In2STe2 in P2/m / BEEF-vdW / average volume per atom: 30.9 Å³/atom
Rh4AuMg3 in I41/amd / PET-OMAD-S (machine-learned potential) / average volume per atom: 14.7 Å³/atom
ZnAl2O4 spinel in Fd-3m, +1.2% biaxial strain in the (111) plane / r²SCAN / average volume per atom: 9.6 Å³/atom [experiment: unstrained ZnAl2O4 (Fd-3m): volume = 9.46 Å³/atom (diffraction)]
Ag2InSn in P21/m / MACE-MPA-0 (machine-learned potential) (remark: doubtful: it relaxed to a cell whose proportions differ from the given one's by over 8%) / average volume per atom: 22.1 Å³/atom
Fe3Co3Ni in I4mm, -2.4% biaxial strain in the (110) plane / r²SCAN / average volume per atom: 11.1 Å³/atom
TaWSi4 in P4/nmm / PBEsol / average volume per atom: 13.9 Å³/atom
YAgAl in P-62m / PET-OMat-S (machine-learned potential) / average volume per atom: 21.5 Å³/atom
Al4NPSb2 in R3m / r²SCAN / average volume per atom: 22.0 Å³/atom